Simulation summary

Task: estimate the PBEsol result for ZrMo$_2$N$_3$ [P4/mmm] (remark: without LO-TO splitting).
Answer: highest-frequency Γ mode without LO–TO splitting 578 1/cm

Q: What does EAM (force field) give for Zr$_4$NiCo [I422]?
A: The frequency of the highest optical mode at Γ in the computed cell is 264.6 1/cm.

Task: estimate the r2SCAN result for primitive-mixed CuAu CZTS.
Answer: relative energy E$_{rel}$ (reference: I-4 structure) 3.44 meV atom⁻¹

Q: What does HISS give for LiAlSnS4 [I-4]?
A: The minimum optical phonon frequency ω$_{min}$ at the Γ point (imaginary modes negative) is 110.7 1/cm.

Task: estimate the r2SCAN+D3(BJ) result for WTa$_2$S$_5$Te [Cm].
Answer: DOS near E$_F$ (about ±0.2 eV) 0.293 states/eV per atom

Task: estimate the TASK result for B$_7$NP$_6$ [R3].
Answer: electron effective mass 0.31 m₀

Task: estimate the HSE06 result for MgS [P42/mnm].
Answer: computed band gap E$_g$ 4.49 eV

Q: What does r2SCAN give for GaAlB$_2$Sb$_4$ [Amm2] (remark: without LO-TO splitting)?
A: The highest-frequency Γ mode without LO–TO splitting is 528 1/cm.

Q: What does PBEsol give for Pb4SnTe5 [C2/m]?
A: The E$_f$ is -0.36 eV/atom.

Task: estimate the r2SCAN result for RbKCd$_2$As$_2$ [P-3m1] (lattice parameters set to RbKCd$_2$P$_2$ values).
Answer: mean nearest-neighbour distance 2.901 Å and ⟨d⟩ from the As site to its 3 NNs 2.546 Å

Q: What does SevenNet-l3i5 (machine-learned potential) give for KAgAlF$_6$ [C2] (remark: doubtful)?
A: The minimum optical phonon frequency ω$_{min}$ at the Γ point (imaginary modes negative) is 62.09 1/cm.

Experiment gives Mg2SiO4 (Pnma) a volume of 10.37 Å³/atom (298 K, diffraction).
Q: What does PBEsol give for magnesium orthosilicate [Fddd]?
A: The average volume per atom is 10.4 A^3/atom.